At the MACE-MPA-0 (machine-learned potential) level, ScIrCoO6 (P312) (at the lattice parameters of LaIrCoO6) (remark: without LO-TO splitting) shows a top zone-centre optical mode of 595 1/cm.

At the DD-RSH-CAM level, Ba2Ag2SeTeF2 (P4mm) (+3% biaxial strain in the (100) plane, other dimensions held) shows a computed VBM–CBM gap of 2.6 eV.

At the r2SCAN meta-GGA level, Ti2WSi6 (C222) shows an a-axis length of 4.679 Å, a b lattice parameter of 8.119 Å, a cell length c of 6.487 Å, a ρ of 6.039 g/cm³ and a mean nearest-neighbor separation of 2.534 Å.

According to BEEF-vdW, ordered WSi0.5Ge0.5 (Pmmm) has a formation energy from the elements of 0.4 eV atom⁻¹.

According to HSE06 hybrid DFT, ordered Na2AgBr1.5Cl1.5 (Amm2) has a computed VBM–CBM gap of 3.2 eV.

According to MEAM (force field), PdCo8 (I4/mmm) ((001) plane strained biaxially by +3%) has an energy difference ΔE with respect to the unstrained lattice of 21.37 meV atom⁻¹ and an average in-plane normal stress (+ tensile, − compressive) of 9.011 GPa.

According to TM, cubic SRO (Pm-3m) has a DOS near EF (about ±0.4 eV) of 0.380 states/eV per atom, a spin polarization ratio near the Fermi energy of -24.44 % and a max. atomic spin moment ms of 1.381 μ_B. Measurements on SrRuO3 (Pnma) find an ordered moment of 1.4 μB (for Ru, at a low temperature, by neutron diffraction, on a powder).

At the HSE06 hybrid DFT level, La3Sc2P4As (Immm) shows a computed VBM–CBM gap of 0.0 eV.

According to MS0, zirconium disulfide (ZrS2) (R-3m) (ε_biax = +1% in the (0001) plane, all other strains zero) has a computed VBM–CBM gap of 1.4 eV. Experimentally, unstrained ZrS2 (phase not stated) has a band gap of 1.68 eV (indirect).

According to PET-MAD-S 1.6 (machine-learned potential), Ca4AsSe2Cl (I4/mmm) has a cell volume per atom of 26 A^3/atom.

According to HSE06 hybrid DFT, InAsS4 (I-4) has a computed VBM–CBM gap of 3.1 eV.

At the r2SCAN+rVV10 level, Ge3Te (P4/mmm) (remark: doubtful) shows a DOS near EF (about ±0.2 eV) of 0.441 states/eV per atom and a Fermi velocity averaged over the Fermi surface of 8.394 10⁵ m/s.

At the mBJ level, CaBiO2I (I4mm) shows a computed VBM–CBM gap of 2.8 eV.

According to OFR2, Ta8Ni3C (P422) (on the lattice of Ta8Si3C) has a DOS near EF (about ±0.4 eV) of 0.849 states/eV per atom.

At the r2SCAN meta-GGA level, Hg2SSe (Pmm2) shows a cell volume per atom of 28 A^3/atom.

At the HSE06 hybrid DFT level, ordered Hg0.2Zn0.8Te (R3m) (P = 1 GPa) (remark: without LO-TO splitting) shows a top zone-centre optical mode of 200 1/cm.

According to HSE06 hybrid DFT, ordered In0.5GaAl0.5PN (Pmm2) has a computed VBM–CBM gap of 0.0 eV.

At the GGA-PBEsol level, In4GaAlAs6 (P3m1) shows a bulk modulus K of 59 GPa.

According to HSE06 hybrid DFT, RbLiPtF6 (P312) has a minimum optical phonon frequency ω_min at the Γ point (imaginary modes negative) of 59.01 1/cm.

According to r2SCAN meta-GGA, SrCa4CdSe6 (C2/m) ((010) plane strained biaxially by -1.2%) (remark: without LO-TO splitting) has a top zone-centre optical mode of 238 1/cm.

According to LAK, PdGa2 (Fm-3m) has a DOS near EF (about ±0.2 eV) of 0.369 states/eV per atom and a Fermi velocity averaged over the Fermi surface of 11.29 10⁵ m/s.

At the MACE-MPA-0 (machine-learned potential) level, MgBeZnSe3 (P3m1) shows a Voigt–Reuss–Hill shear modulus of 25.43 GPa, a Young's modulus (Voigt–Reuss–Hill average) of 66.72 GPa, a c11 of 96.60 GPa, a c12 of 41.91 GPa, a c13 of 33.62 GPa and a c33 of 120.9 GPa.

At the GGA-PBEsol level, AlYZn4 (P6/mmm) shows a formation energy from the elements of -0.3 eV atom⁻¹.

According to GGA-PBEsol, ordered InP0.75Sb0.25 (R3m) has a Voigt–Reuss–Hill shear modulus of 26.34 GPa, a Young's modulus (Voigt–Reuss–Hill average) of 68.65 GPa, a c11 of 97.48 GPa, a c12 of 41.65 GPa, a c13 of 33.91 GPa and a c33 of 109.4 GPa.